DyFe6Ge6 (Cmcm) by r2SCAN → density 8.38 g/cm³, energy above competing phases -2 meV/atom, states at Fermi level 0.35 per eV per atom
perovskite LuCrO3 by HSE06 → largest atomic moment 2.41 μB, magnetisation 0.00 T, lead of parallel spins over the best other order -22 meV per magnetic atom [measured: ordered moment = 2.51 μB (for Cr, 4.2 K)]
Nd4SmN4 (C2/m) by r2SCAN → shear modulus 72 GPa, Young's modulus 176 GPa
monoclinic La2Pd2Ge (C2/c, monoclinic), (110) face by r2SCAN → surface energy 1.1 J/m2
hexagonal LiCd3 (P6_3/mmc, hexagonal) by r2SCAN → volume 20 Å³/atom
tetragonal Hf2TiN3 (I4/mmm, tetragonal), H_{i} by r2SCAN → binding energy of one added H atom -1.66 eV, volume that one added H atom takes up 3.1 Å³, change of the cell's net moment with one H atom added 0.00 μB
tetragonal Mo5GeB2 (I4/mcm, tetragonal) by LDA → magnetic moment 0.0 μB/atom
CuAu6In3 (R-3) by r2SCAN → calculated band gap 0.0 eV
rhombohedral ordered Hf0.5Zr1.5C (R-3m, rhombohedral) by r2SCAN → bulk modulus 138 GPa
monoclinic VTe2, (20-1) face by RPBE → adsorption energy of H by RPBE 0.22 eV, adsorption energy of Cl by RPBE -0.10 eV, adsorption energy of H less that of Cl by RPBE 0.32 eV
monoclinic Be2Sn2AsP3 (C2, monoclinic), Ge_{P} by the study of a defect (r2SCAN, along one configuration coordinate) → width of the defect's emission band at half its height, at 300 K 0.24 eV, defect's Huang-Rhys factor 3.0
monoclinic NaMn6(P3O10)(P2O7)2 (P2_1/m, monoclinic) by r2SCAN+U → volume 12 Å³/atom [measured: volume = 11.73 Å³/atom (293 K, diffraction)]
trigonal Mg2Hg7 (P-3m1, trigonal) by r2SCAN → volume 23 Å³/atom
tetragonal Nd2NiSb4 (P-4m2, tetragonal) by r2SCAN+rVV10 (remark: 4f moments left out) → magnetic moment 0.0 μB/atom
orthorhombic Cu2ZnSnSe2S2 (Fmm2, orthorhombic) by r2SCAN → formation energy -0.5 eV/atom
pyrochlore Y2Cr2O7 by r2SCAN → shear modulus 96 GPa, Young's modulus 250 GPa